Simulation summary

A Zn_Al center (next to 2 N) in Al3 N1 P2 (space group Imm2, #44) (substituted fraction x = 1/27) was studied in HSE, where its theoretical largest energy gap near the Fermi level equals 0.966 eV and its theoretical HOMO-LUMO gap equals 0.000 eV. A Ce_Ba^{0} center in Ba1 Ce1 I4 (space group C2/c, #15) (24-atom host supercell) was studied in PBEsol+D3(BJ)-ATM, where its D(E) averaged from about 0.4 eV below to about 0.4 eV above E_F equals 1.600 states/eV per atom, its degree of spin polarisation around E_F equals 84.49 %, its net magnetic moment of the simulation cell (spin only) equals 6.988 Bohr magnetons and its largest local magnetic moment (spin contribution) equals 1.482 Bohr magnetons. Within r2SCAN+D3(BJ), Sb substituting for S (site 3 of 3) in In7GaSe5S3 (space group P3m1) (1 in 12) is found to have a net magnetic moment of the simulation cell (spin only) of 1 Bohr magnetons and a largest local magnetic moment (spin contribution) of 0.219 Bohr magnetons. A Zr_Zn center in zinc cyanamide (ZnCN2) (space group C2, #5) (substituted fraction x = 1/8) was studied in DD-PBE0, where its theoretical largest energy gap near the Fermi level equals 3.279 eV and its theoretical HOMO-LUMO gap equals 3.279 eV. Measurements on undoped ZnCN2 (I-42d) find a band gap of 4.32 eV (indirect gap). Within rVV10, a lutetium dopant on an antimony site (site 1 of 2) in trigonal GeSb4Te7 (substitution level 1/12) is found to have a theoretical largest energy gap near the Fermi level of 0.354 eV and a theoretical HOMO-LUMO gap of 0.354 eV. In experiments on GeSb4Te7 (amorphous), the optical gap is 0.5 eV (film, optical transmission). A sheet of Cl4 Mo1 O1 Tl1 (space group C2, #5) (layer number N = 1) was studied in PBEsol+SOC, where its largest local magnetic moment (spin contribution) equals 0.774 Bohr magnetons and its maximum on-site orbital magnetic moment (absolute value) equals 0.034 Bohr magnetons. The (11-20) face of Cr1 In1 O2 (space group R-3m, #166) (9.0 Å thin film) was studied in DFT-LDA, where its net spin moment equals 0.71 μ_B/atom. A N_O center (1-fold site) in Ag1 Cr1 F1 O3 (space group C2/m, #12) (substituted fraction x = 1/12) was studied in r2SCAN+D3(BJ), where its net magnetic moment of the simulation cell (spin only) equals 1 Bohr magnetons and its largest local magnetic moment (spin contribution) equals 0.359 Bohr magnetons. Cr1 O5 P1 (space group P4/n, #85) was studied in r²SCAN, where its largest local magnetic moment (spin contribution) equals 1.114 Bohr magnetons. N6 Sc1 Y5 (space group C2/m, #12) was studied in r2SCAN+rVV10 (remark: doubtful), where its m_e* equals 0.21 mₑ. Within GGA-PBEsol, a V_Ir^{0} center (next to 8 Al, 5 Ir and 1 Pt) in Al4 Ir3 Pt1 (space group P4/mmm, #123) (32-site supercell, all Δμ = 0 relative to the elemental phases) is found to have a formation energy E_f of 1.94 eV. Within GGA-PBEsol, Ga2 S2 Se1 (space group I41md, #109) is found to have a theoretical E_g of 2.27 eV. Within PET-OMAD-S (machine-learned potential), B2 C1 Y1 (space group Pbam, #55) is found to have a V/N of 10.5 Å³/atom. Bi1 Sc2 Se1 (space group C2/m, #12) was studied in r²SCAN, where its elastic-constant Debye temperature T_D equals 299.2 K. Within optPBE-vdW, the (010) surface of YWN3 (space group Ama2) (7.2 Å film) (remark: doubtful: it includes the strain energy of another functional's geometry) is found to have a surface energy per unit area of 1.18 J m-2. Within PET-OMat-S (machine-learned potential), Mg1 Se3 Si1 Te1 Tl2 (space group Cm, #8) is found to have a max. Γ phonon freq. (computed cell) of 393.4 1/cm and a mixing energy relative to MgTl2SiTe4 and MgTl2SiSe4 in the I-42m structure of 1.311 meV atom⁻¹. In3GaAl3N7 (space group Cm) was studied in PET-MAD-S 1.6 (machine-learned potential), where its VRH shear modulus G equals 88.41 GPa, its VRH-averaged elastic modulus E equals 226.8 GPa, its ν (Hill average) equals 0.282, its calculated Vickers hardness (empirical relation) equals 13.35 GPa, its speed of sound (longitudinal, polycrystalline) equals 7.222 km s⁻¹ and its speed of sound (shear waves, polycrystal) equals 3.976 km s⁻¹. The (010) face of Ba3 P4 Zn2 (space group C2/m, #12) (6.5 Å thin film) was studied in GGA-PBEsol (remark: doubtful: the cells may differ in a second way, such as a distortion that only some of them made, so their differences needn't come from the stated change), where its conduction band minimum below the vacuum level equals 2.83 eV. Ni3 Pd1 Pt1 (space group Pm, #6) was studied in GGA-PBEsol, where its net spin moment equals 0.54 μ_B/atom. An O_i^{0} center in high-pressure hexagonal lithium carbonate (36-atom host supercell) was studied in DD-PBE0, where its theoretical largest energy gap near the Fermi level equals 8.341 eV and its theoretical HOMO-LUMO gap equals 8.341 eV. Experimentally, undoped Li2CO3 (C2/c) has an optical gap of 7.5 eV (roughly, between 7.1 and 7.6 eV by the onset's assumed shape, at 295 K, by reflection electron energy loss spectroscopy). Within WC, nickel stannate (NiSnO3) (space group R-3, #148) is found to have a net spin moment of 0.40 μ_B/atom. An In_Ga center (site 1 of 4) in As3 Ga6 P2 Sb1 (space group Pmm2, #25) (substituted fraction x = 1/12) was studied in DD-r2SCANH, where its theoretical largest energy gap near the Fermi level equals 1.047 eV and its theoretical HOMO-LUMO gap equals 1.047 eV. As1 Rh1 S1 (space group P213, #198) was studied in r2SCAN+D3(BJ)-ATM, where its V/N equals 16.2 Å³/atom. Within HSE06+BSE, a sheet of Mo1 S2 Se2 W1 (space group P2/m, #10) (layer number N = 1) is found to have a binding energy E_bind of the lowest momentum-direct exciton of 0.522 eV and an excitation energy of the lowest-lying bright excitonic state of 1.670 eV.